Calculated properties

ZrNb2Mo2 (space group Cmcm), (001) surface, 4.7 Å film
functional: BEEF-vdW
calculated bandgap: 0.0 eV

Y2FeIrGa4(110) slab (space group Amm2, No. 38), 8.9 Å film
functional: HISS
remark: not the ground state
calculated bandgap: 0.0 eV

Mg5HfAu6 (space group C2/m), (100) surface, 20.9 Å film
functional: HSE06
calculated bandgap: 0.0 eV

triclinic IrTe2 (space group P-1)
functional: PBEsol
calculated bandgap: 0.0 eV
experimental value: IrTe2 (C2/m): band gap = 0 eV (a metal, no gap)